First-principles data

* InGaGeF6 (P3m1): r2SCAN+rVV10 conduction-band effective mass parallel to the ab plane 1.1 m_e, c-axis electron effective mass 0.92 m_e
* Na3CePu3S8 (R-3m): r2SCAN+rVV10 conduction-band effective mass parallel to the ab plane 50 m_e
* CuInS2 (R3m): r2SCAN conduction-band effective mass parallel to the ab plane 0.10 m_e, c-axis electron effective mass 0.17 m_e; vs measured: CuInS2 (I-42d): electron mass = 0.16 m_e
* AgSbF4 (I4_1md): r2SCAN conduction-band effective mass parallel to the ab plane 6.7 m_e, c-axis electron effective mass 0.59 m_e
* NaAtBr2 (R-3m): r2SCAN+rVV10 conduction-band effective mass parallel to the ab plane 1.2 m_e, c-axis electron effective mass 0.19 m_e
* K2MnHf2Te6 (C2/m): r2SCAN+rVV10 conduction-band effective mass at 2° from the a axis 0.48 m_e, me*[010] 0.71 m_e, conduction-band effective mass at 2° from the normal to the (001) plane 3.9 m_e
* CuAlO(AsO4) (P2_1/c): r2SCAN me*[010] 22 m_e, out-of-plane (⊥ ab) electron effective mass m* 26 m_e, me* along a 37 m_e
* Ba2AgNpS5 (Cmc2_1): r2SCAN+rVV10 me*[010] 3.4 m_e, me* along a 18 m_e
* C7H5N4Tl (C2/c): r2SCAN+rVV10 me*[010] 2.1 m_e, c-axis electron effective mass 5.7 m_e
* SrCaCu2As2 (P-3m1): r2SCAN conduction-band effective mass parallel to the ab plane 0.68 m_e, c-axis electron effective mass 1.9 m_e
* LiTaO3 (lithium tantalate) (R3m): r2SCAN conduction-band effective mass parallel to the ab plane 1.1 m_e, c-axis electron effective mass 0.93 m_e
* CsRhMo2O8 (P-3m1): r2SCAN conduction-band effective mass parallel to the ab plane 2.0 m_e